First-principles data

## SnO2 (Pbca)
DFT-r2SCAN results
volume: 10.9 Å³ per atom
expt.: SnO2 (P42/mnm): volume = 11.92 Å³/atom (diffraction)

## NbNi$_{5}$ (P-62m)
vdW-DF-cx results
volume: 11.5 Å³ per atom

## LaNi2PN (Cmcm)
DFT-HSE06 results
volume: 13.6 Å³ per atom

## Mo$_{8}$Ta (I4/mmm)
optB88-vdW results
volume: 16.2 Å³ per atom